First-principles data

Compound; Space group; System; Method; a-axis lattice constant [Å]; Cell length c [Å]; Volumetric mass density [g/cm3]; Mean NN distance [Å]; Smallest first-neighbour distance of gold [Å]; Longest Au–X distance (X = first-shell neighbor) [Å]; experimental value
Au2 La1 Si2; I4/mmm, No. 139; (001) plane strained biaxially by -1%; r2SCAN meta-GGA; 4.327; 10.34; 10.11; 2.632; 2.578; 2.578; unstrained Au2 La1 Si2 (I4/mmm): a = 4.337, c = 10.18 Å (diffraction)